Computed values

## NaSc2NbO6 (R3)
evGW0@PBEsol results
calculated bandgap energy: 6.07 eV

## ScZr2PdCu2Al3 (Amm2)
r²SCAN results
heat of formation: -0.62 eV/atom

## stannite Cu2HgSnSe4 (No. 121), uniaxial strain ε = +0.5% along [110]
r²SCAN results
mean atomic volume: 24.7 A^3/atom
measured: unstrained Cu2HgSnSe4 (I-42m): volume 24.25 Å³/atom (diffraction)

## CrRh4 (I4/m), +1% uniaxial strain along [100]
r²SCAN results
softest optical mode frequency at q = 0 (negative if unstable): 160.7 cm⁻¹

## In3Al2P3As2 (No. 160), at p = 1.5 GPa
GFN1-xTB (tight binding) results
remark: without LO-TO splitting
maximum zone-center phonon frequency (no LO-TO splitting): 412 cm⁻¹

## HfZrTi2Ta4Ge4 (No. 38)
HSEsol+SOC results
mean atomic volume: 17.3 A^3/atom

## MgZr3 (No. 139)
BEEF-vdW results
mean atomic volume: 22.6 A^3/atom

## PbSi2CGe2 (P3m1), +3% biaxial strain in the (11-20) plane
PET-OMat-S (machine-learned potential) results
elastic strain energy: 17.73 meV atom⁻¹
mean in-plane normal stress in the tension-positive convention: 4.211 GPa

## CsNO2 (No. 44)
AM05 results
remark: doubtful
conduction-band effective mass: 5.14 m_0

## Cs2ThSnS4 (No. 10)
vdW-DF-cx results
calculated bandgap energy: 1.34 eV

## Sn2AuI7 (No. 2)
PBEsol results
bulk modulus K: 15 GPa

## RbKCaH4 (No. 107)
PBEsol results
heat of formation: -0.35 eV/atom

## Mo4RhPt3 (Amm2)
HSE03+SOC results
calculated bandgap energy: 0.00 eV

## LiAl2S3I (No. 8)
PBEsol results
conduction-band effective mass: 0.50 m_0

## dolomite CaMgC2O6 (R-3), +1.5% uniaxial strain along [0001], other dimensions held
r²SCAN results
average nearest-neighbor distance ⟨d_NN⟩: 1.481 Å
shortest O–neighbor distance in the first coordination shell: 1.291 Å
longest center-to-vertex distance in the O coordination polyhedron: 1.291 Å

## CsCdHgGaSe4 (No. 5)
r2SCANh results
calculated bandgap energy: 2.09 eV

## ScPt2Ga (No. 194)
PET-MAD-S 1.6 (machine-learned potential) results
modulus of rigidity (Hill average): 58.47 GPa
VRH-averaged elastic modulus E: 155.3 GPa
second-order elastic constant C11: 249.2 GPa
second-order elastic constant C12: 126.7 GPa
second-order elastic constant C13: 97.00 GPa
second-order elastic constant C33: 224.8 GPa

## Ca2GeAl (No. 63)
HSE12s results
D(E) averaged from about 0.2 eV below to about 0.2 eV above E_F: 0.424 states/eV per atom

## AlPO4 (P21)
SOGGA results
mean atomic volume: 15.7 A^3/atom
measured: AlPO4 (P3221): volume 12.88 Å³/atom (298 K, diffraction)

## Hf3PbO8 (No. 71)
PBEsol0 results
mean atomic volume: 12.6 A^3/atom

## ordered LuCl1.5I1.5 (No. 174)
PET-MAD-S 1.6 (machine-learned potential) results
softest optical mode frequency at q = 0 (negative if unstable): 37.55 cm⁻¹

## RuO4 (I-42m)
vdW-DF3-opt2 results
remark: without LO-TO splitting
maximum zone-center phonon frequency (no LO-TO splitting): 934 cm⁻¹

## BaTaNbO6 (No. 8)
HSE06 results
calculated direct gap E_g,dir: 5.294 eV

## Cs2RbAsF6 (No. 225)
PBEsol results
remark: without LO-TO splitting
maximum zone-center phonon frequency (no LO-TO splitting): 477 cm⁻¹

## FrRb2Ag3P2 (No. 166)
LAK results
mean atomic volume: 31.1 A^3/atom

## CaGa2B2O7 (No. 155), at p = 2 GPa
EV93 results
one-third of the trace of the high-frequency dielectric tensor: 2.614
directionally averaged long-wavelength refractive index: 1.617
Δn (n_e − n_o): -0.054

## Ti5Ru (No. 123)
PET-MAD-S 1.6 (machine-learned potential) results
softest optical mode frequency at q = 0 (negative if unstable): 111.1 cm⁻¹

## Mg2LaTaO6 (No. 148)
r2SCAN+rVV10 results
remark: doubtful
conduction-band effective mass: 1.13 m_0

## LaCoSb2 (P4/nmm)
PET-OMat-S (machine-learned potential) results
mean atomic volume: 24.5 A^3/atom

## Y6In2O (No. 225)
PBEsol results
mean atomic volume: 24.3 A^3/atom

## BiInO3 (Pmc21), on the lattice of BiGaO3
DD-RSH-CAM results
calculated bandgap energy: 3.98 eV

## CaNb2Pt2 (No. 139)
HSE06 results
softest optical mode frequency at q = 0 (negative if unstable): 70.97 cm⁻¹